- MgMnO3 in R-3: r2SCAN+U ρ 4.37 g/cc, decomposition energy (negative if stable) -13 meV/atom
- monoclinic ordered Rb0.2Na0.2Li0.6Br in P21, No. 4: r²SCAN net magnetic moment μ 0.00 Bohr magnetons per atom
- chalcopyrite lithium aluminum telluride: r2SCANh cell volume per atom 30.0 A^3/atom
- hexagonal TiNiGa in P63/mmc, No. 194: PBE cell volume per atom 13.9 A^3/atom [observed: TiNiGa (P-62m): volume = 14.08 Å³/atom (diffraction)]
- Mn5SiB2 in I4/mcm: r²SCAN net magnetic moment μ 1.21 Bohr magnetons per atom [observed: saturation moment per atom = 0.7664 μB (polycrystal, 5 K, SQUID magnetometry)]
- tetragonal Sr2TcO4 in I4/mmm, No. 139: r²SCAN enthalpy of formation -2.62 eV per atom
- ScTi4S4 in Cm: a learned potential, which relaxed it where DFT didn't volume after relaxation with a machine-learning potential only 17.13 A^3/atom, MLFF formation energy at the MLFF-optimized geometry -1.409 eV per atom, E_hull (ML potential only, no DFT relaxation) 162 meV/atom
- Tl2BrCl in I41md: r2SCAN+rVV10 cell volume per atom 31.4 A^3/atom
- monoclinic Li2MnF5 in C2/c, No. 15: r2SCAN+rVV10 ρ 3.31 g/cc, decomposition energy (negative if stable) 2 meV/atom, cohesive energy (E_coh) 4.45 eV per atom
- orthorhombic Rb2TlPdCl5 in Pmma, No. 51: r²SCAN cell volume per atom 30.4 A^3/atom
- rhombohedral YCl3 (yttrium chloride) in R-3, No. 148: r2SCAN+D4 cell volume per atom 30.7 A^3/atom [observed: YCl3 (C2/m): volume = 31.05 Å³/atom (diffraction)]
- triclinic P8O17 in P1, No. 1: r2SCAN+D4 enthalpy of formation -1.97 eV per atom